CaNi₂ in P6₃/mmc; HSE03; computed band gap E_g 0.00 eV [experiment: CaNi2 (Fd-3m): band gap = 0 eV (a metal, no gap)]
CrPd₃Cu₃ (0001) in P6₃/m, 4.4 Å film; HSE06 (remark: not the ground state); computed band gap E_g 0.00 eV
HfAuZn₄ (11-20) in P6/mmm, 8.6 Å film; PBEsol; computed band gap E_g 0.00 eV
CaYCu₂Ga₄ (010) in Amm2, 10.6 Å film; r2SCAN; computed band gap E_g 0.00 eV
TiNiAl₂, thin film exposing the (001) face, about 12 Å thick (on the ordered crystal's own axes), with Ag for the outermost Al; r2SCAN; computed band gap E_g 0.00 eV
BiSO (100) in I4/mmm, 3.9 Å film; PBEsol; computed band gap E_g 1.68 eV
Ti₂NbAl₃ (10-10) in P-3m1, 7.8 Å film; r2SCAN; computed band gap E_g 0.00 eV
Y4BSe3 in Cmmm; HSE06; computed band gap E_g 0.00 eV
gahnite (zinc aluminate); TASK; computed band gap E_g 5.99 eV
La₆Te₃SeS₂ (010) in C2/m, 6.4 Å film; vdW-DF; computed band gap E_g 0.00 eV
Sr₂CaIn₂As₄ (110) in C2/m, 8.1 Å film; HISS; computed band gap E_g 0.74 eV
cubic potassium fluorogermanate (110), 5.8 Å film; HISS; computed band gap E_g 9.74 eV
Ca₄Pt₃ (0001) in R-3m, 7.9 Å film; WC; computed band gap E_g 0.00 eV
Au₆AgIn₂, thin film exposing the (100) face, about 9 Å thick; HSE06; computed band gap E_g 0.00 eV
Rb₂VF₂Cl₄ (110) in C2/m, 22.4 Å film; r²SCAN+D3(BJ)-ATM; computed band gap E_g 1.08 eV
TaCoNi₂ (100) in I-4m2, 5.4 Å film; HSE06; computed band gap E_g 0.00 eV
Ba₃Zn₂P₄ (010) in C2/m, 6.5 Å film; HSE06 (remark: doubtful: the gap is so narrow that the bands may be crossed or inverted); computed band gap E_g 0.07 eV
CaZnPH in Cmc2₁; evGW0@r²SCAN; computed band gap E_g 2.00 eV
TaW₂S₃Se₃ in Cm, freestanding sheet, 2 layers; HSE06+D3(BJ); computed band gap E_g 0.00 eV
ScTeSe in Cmcm; PBEsol; computed band gap E_g 0.00 eV
Ag₂Cu₃In (010) in Cm, 6.1 Å film; HSE06; computed band gap E_g 0.00 eV
Hf₆CN₂ (11-20) in P-31m, 8.3 Å film; HISS; computed band gap E_g 0.00 eV
TiP₂O₆F₂ in P-3m1, freestanding sheet, 1 layer; rVV10; computed band gap E_g 2.32 eV
Sr₂CuGaO₃S (100) in P4/nmm, 9.6 Å film; HSE12; computed band gap E_g 1.48 eV [experiment: bulk Sr2CuGaO3S (P4/nmm): band gap = 2.43 eV (powder, diffuse reflectance)]